Simulation summary

Calculations on the point defect Al_Hg in ZnHgSSe (space group P2221) (1-in-8 replacement) with HSE yield a computed largest eigenvalue gap in the neighborhood of the Fermi level of 1.200 eV and a computed HOMO-LUMO energy gap ΔE_HL of 0.000 eV.
With GGA-PBEsol, we obtain for ZrAg2K2Te4 (space group C2) a computed largest eigenvalue gap in the neighborhood of the Fermi level of 1.145 eV and a computed HOMO-LUMO energy gap ΔE_HL of 1.145 eV.
With HISS, we obtain for the point defect Cd_Zn (site 2 of 2) in ordered Hg0.5Zn0.5Te (space group P2) (1-in-6 replacement) a computed largest eigenvalue gap in the neighborhood of the Fermi level of 1.285 eV and a computed HOMO-LUMO energy gap ΔE_HL of 1.285 eV.
Calculations on ordered Cd0.6Zn0.4S (space group R3m) with DD-PBE0 yield a computed largest eigenvalue gap in the neighborhood of the Fermi level of 2.379 eV and a computed HOMO-LUMO energy gap ΔE_HL of 2.379 eV.
Calculations on Sb substituting for Te in Fr2CdTe2 (space group Ibam) (1 in 12) with DD-r²SCANH yield a computed largest eigenvalue gap in the neighborhood of the Fermi level of 1.767 eV, a computed HOMO-LUMO energy gap ΔE_HL of 1.767 eV, a total magnetization of the cell of 1 μ_B and a highest spin magnetic moment among all atomic sites of 0.444 μ_B.
Calculations on a neutral Li vacancy in RbLiCl2 (space group Cmcm) (48-atom cell) with evGW@r²SCAN (remark: doubtful) yield a computed largest eigenvalue gap in the neighborhood of the Fermi level of 4.594 eV.
Calculations on the neutral point defect H_i in Al2Ga6Se5S3 (space group P3m1) (48-atom host supercell) with HSE06+D3(BJ) yield a computed largest eigenvalue gap in the neighborhood of the Fermi level of 1.308 eV and a computed HOMO-LUMO energy gap ΔE_HL of 0.000 eV.
With HSE, we obtain for TlKSe2 (space group I4/mcm) a computed largest eigenvalue gap in the neighborhood of the Fermi level of 1.910 eV and a computed HOMO-LUMO energy gap ΔE_HL of 1.910 eV.
Calculations on the point defect Y_La in a sheet of LaFI2 (1-in-9 replacement) with HSEsol yield a computed largest eigenvalue gap in the neighborhood of the Fermi level of 3.707 eV and a computed HOMO-LUMO energy gap ΔE_HL of 3.707 eV.
Calculations on the point defect Sb_As in PtBaAs2O8 (space group C2/m) (1-in-6 replacement) with RS-DDH yield a computed largest eigenvalue gap in the neighborhood of the Fermi level of 4.241 eV and a computed HOMO-LUMO energy gap ΔE_HL of 4.241 eV.
Calculations on the point defect Se_Cu in CdCu2SiS4 (space group Pmn21) (1-in-8 replacement) with B3PW91 yield a computed largest eigenvalue gap in the neighborhood of the Fermi level of 1.665 eV, a computed HOMO-LUMO energy gap ΔE_HL of 0.997 eV, a total magnetization of the cell of 1 μ_B and a highest spin magnetic moment among all atomic sites of 0.326 μ_B. In the lab, undoped CdCu2SiS4 (orthorhombic, Pmn21) shows a band gap of 2.45 eV.
With HSE, we obtain for a neutral B vacancy in Mg3BN3 (space group P4/mmm) (56-atom cell) (remark: doubtful) a computed largest eigenvalue gap in the neighborhood of the Fermi level of 0.829 eV.
With TASK, we obtain for the point defect Se_Sb in Ca3NSb (space group P63/mmc) (1-in-6 replacement) a computed largest eigenvalue gap in the neighborhood of the Fermi level of 1.779 eV and a computed HOMO-LUMO energy gap ΔE_HL of 0.000 eV.
With HSE, we obtain for Pb substituting for Ga (site 1 of 5) in In3Ga5P2As6 (space group P1) (1 in 10) a computed largest eigenvalue gap in the neighborhood of the Fermi level of 0.230 eV and a computed HOMO-LUMO energy gap ΔE_HL of 0.000 eV.
Calculations on the neutral point defect Li_i in SnSi2N4 (space group Cc) (28-atom host supercell) with HSE yield a computed largest eigenvalue gap in the neighborhood of the Fermi level of 2.376 eV and a computed HOMO-LUMO energy gap ΔE_HL of 0.000 eV.
With revM11, we obtain for AlIn5Sb6 (space group P3m1) a computed largest eigenvalue gap in the neighborhood of the Fermi level of 4.143 eV and a computed HOMO-LUMO energy gap ΔE_HL of 4.143 eV.
Calculations on the point defect Sb_Mg in wurtzite-derived Mg2PN3 (1-in-16 replacement) with GW (G₀W₀@r²SCAN) yield a computed largest eigenvalue gap in the neighborhood of the Fermi level of 1.833 eV and a computed HOMO-LUMO energy gap ΔE_HL of 1.833 eV. As measured, undoped Mg2PN3 (Cmc21) has an optical gap of 5.0 eV (at an unstated temperature, by diffuse reflectance spectroscopy).
Calculations on Fe substituting for Cu in CuAlTe2 (space group I-42d) (1 in 8) with GW (G₀W₀@r²SCAN) (remark: doubtful) yield a computed largest eigenvalue gap in the neighborhood of the Fermi level of 0.919 eV. Measurements on undoped CuAlTe2 (I-42d) find a band gap of 2.06 eV (approximate).
Calculations on the point defect Ge_Bi in Bi2O3 (space group Pbcn) (x_Ge = 12.5%) with HSE yield a computed largest eigenvalue gap in the neighborhood of the Fermi level of 2.786 eV and a computed HOMO-LUMO energy gap ΔE_HL of 0.000 eV. Experiment gives undoped Bi2O3 (α, P21/c) a band gap of 2.84 eV (powder).
With HSE, we obtain for the point defect Au_Si in β-NaFeO2-type MgSiN2 (x_Au = 25%) (remark: doubtful: the cells may differ in a second way, such as a distortion that only some of them made, so their differences needn't come from the stated change) a computed largest eigenvalue gap in the neighborhood of the Fermi level of 2.344 eV, a computed HOMO-LUMO energy gap ΔE_HL of 0.000 eV, a total magnetization of the cell of 0.111 μ_B and a highest spin magnetic moment among all atomic sites of 0.032 μ_B. When undoped MgSiN2 (Pna21) is measured, the band gap is 5.6 eV (X-ray emission and absorption).
Calculations on Al2GaPSb2 (space group Cm) with HLE17 (remark: doubtful: the k-points may have missed a band edge, or a crossing of bands) yield a computed largest eigenvalue gap in the neighborhood of the Fermi level of 0.943 eV and a computed HOMO-LUMO energy gap ΔE_HL of 0.943 eV.
Calculations on a neutral Pt vacancy in PtS2 (space group Fd-3m) (24-atom cell) with HSE (remark: doubtful: the cell, or its vacuum, may be too small for this result) yield a computed largest eigenvalue gap in the neighborhood of the Fermi level of 0.866 eV and a computed HOMO-LUMO energy gap ΔE_HL of 0.866 eV. When undoped PtS2 (P-3m1) is measured, the band gap is 0.7 eV (powder, quoted from Hulliger).
Calculations on the point defect Fe_Zn in Zn2CdO3 (space group I-4m2) (1-in-10 replacement) with HSE (remark: doubtful: the moment doesn't fit the electron count, so bands are partly filled on this k-mesh) yield a computed largest eigenvalue gap in the neighborhood of the Fermi level of 1.429 eV, a computed HOMO-LUMO energy gap ΔE_HL of 0.000 eV, a total magnetization of the cell of 4.5 μ_B and a highest spin magnetic moment among all atomic sites of 3.947 μ_B.
With r²SCAN, we obtain for the point defect I_S (site 6 of 8) in ZnS (space group P3m1) (1-in-24 replacement) a computed largest eigenvalue gap in the neighborhood of the Fermi level of 2.414 eV and a computed HOMO-LUMO energy gap ΔE_HL of 0.000 eV. Experiment gives undoped ZnS (phase not stated) a band gap of 3.6 eV (bulk).